At the DFT (PBE) level, RuNiGe2 [#31] shows a bulk modulus of 162 GPa.

According to DFT (PBE), a neutral S vacancy (site 2 of 2) in BaPbS2O8 [Pmc21] (24-atom cell) has a M_tot per cell of 2 μ_B and a largest local magnetic moment (spin contribution) of 0.571 μ_B.

At the revPBE level, the (100) surface of β-Ga2O3 [C2/m] (6.0 Å film) shows an electron affinity of 4.6 eV. As measured, it has an electron affinity of 4 eV (single crystal, (100) face, photoemission spectroscopy).

At the r2SCAN meta-GGA level, the (001) facet of WMo2Si6 [#21] (13.2 Å thick) shows a work function of 4.1 eV.

At the revPBE level, tetragonal Na3SbS4 [#114] (remark: doubtful: it includes the strain energy of another functional's geometry) shows a formation energy from the elements of -0.7 eV/atom.

At the MACE-MPA-0 (machine-learned potential) level, LiLa5Si4 [#38] shows a formation energy from the elements of -0.5 eV/atom.

At the DFT-LDA level, a 2D sheet of InGaSe2 [#156] (1-layer slab) shows an effective mass of electrons of 0.15 mₑ.

According to r2SCAN meta-GGA, Cs2H4AsPO8 [#6] (remark: doubtful) has a direction-averaged hole mass mh (harmonic mean) of 6.580 mₑ.